Simulation summary

orthorhombic cesium tantalate [Pbcm] | PBE0 | calculated energy gap: 6.55 eV
cubic Ca3InTe4 [Pm-3m] | r2SCAN | calculated energy gap: 0.00 eV
monoclinic SrMo2O7 [P2_1/c] | DD-r²SCANH with spin-orbit coupling | calculated energy gap: 6.47 eV
orthorhombic Sn5TeS4 [Cmc2_1] | HSE06 | calculated energy gap: 0.64 eV
trigonal MgBe3NOF9 [P3c1] | HSE06 | calculated energy gap: 4.91 eV
orthorhombic MgCd5As4 [Pbca] | HSE06 | calculated energy gap: 0.58 eV
rhombohedral Ca2TeBr2 [R3m] | HSE06+D3 | calculated energy gap: 2.81 eV
orthorhombic Na2ThBr6 [Pnnm] | HSE06 | calculated energy gap: 5.36 eV
CuCdZnAlTe4 [I-4] | DD-r²SCANH with spin-orbit coupling | calculated energy gap: 1.96 eV
Ti2NbWC4 [I-4m2] | r2SCAN | calculated energy gap: 0.00 eV
GaAlSi2As2 [P63mc] | TASK | calculated energy gap: 1.64 eV
trigonal CaPtTe2Cl2 [P-3m1] | HSE06 | calculated energy gap: 1.26 eV
monoclinic Li5Ni4AlTi2O12 [C2] | HSE06 | calculated energy gap: 4.16 eV
Ta4ReSi3 [I4/mcm] | PBEsol | calculated energy gap: 0.00 eV
tetragonal MgHg2ZnTe4 [I-42m] | HSE06 | calculated energy gap: 1.21 eV
tetragonal Ta9Fe21Al10 [P4/nmm] | r2SCAN | calculated energy gap: 0.00 eV
Tl3TaS2 [R3m] | r²SCAN+rVV10 | calculated energy gap: 0.00 eV
cubic Cs6CdPb8 [Pa-3] | HSE06 | calculated energy gap: 1.37 eV
tetragonal CrSnRuO6 [P4_2nm] | r²SCAN+U | calculated energy gap: 0.07 eV
Be2Hf7O16 [Fm-3m] | HSE06 | calculated energy gap: 3.88 eV
BaPbV2O7 [Pc] | HSE06 | calculated energy gap: 4.43 eV
hexagonal indium monosulfide [P6_3/mmc] | r²SCAN+rVV10 | calculated energy gap: 1.17 eV [experiment: InS (Pnnm): band gap 1.9 eV (single crystal, 300 K, optical measurements)]
cubic LaInSe2 [Fd-3m] | HSE06 | calculated energy gap: 1.31 eV
trigonal HoMg2S3 [P-3m1] | r²SCAN+rVV10 (remark: 4f levels left out) | calculated energy gap: 0.00 eV
tetragonal Hf2TiN3 [I4/mmm] | r2SCAN | calculated energy gap: 0.00 eV
tetragonal AcNbO4 [I4_1/a] | r2SCAN | calculated energy gap: 4.96 eV
orthorhombic ZnBe2Se3 [Imm2] | G0W0 with spin-orbit coupling | calculated energy gap: 3.94 eV
tetragonal Nd2LuGa5O12 [I4_1/acd], start: r²SCAN | GW (G0W0@r²SCAN) (remark: 4f levels left out) | calculated energy gap: 5.65 eV
HfSnO4 [P21212] | HSE06 | calculated energy gap: 4.86 eV
rhombohedral ZnAs2Cl2 [R-3m] | HSE06+D3 | calculated energy gap: 2.30 eV
AgCrOF4 [P4/n] | HSE06 | calculated energy gap: 3.42 eV
Ca3Sc2S5 [P63/mmc] | r²SCAN+rVV10 | calculated energy gap: 0.00 eV